Calculated properties

Task: estimate the rVV10 result for beta-gallium(II) sulfide (#194) (+1% [11-20] uniaxial strain).
Answer: volume 22.4 A^3/atom
Experiment gives unstrained GaS (P63/mmc) a volume of 21.57 Å³/atom (diffraction).

Task: estimate the PBEsol result for Nb8AsP7 (#35).
Answer: lowest ω_opt(Γ) (< 0 if imaginary) 91.80 cm⁻¹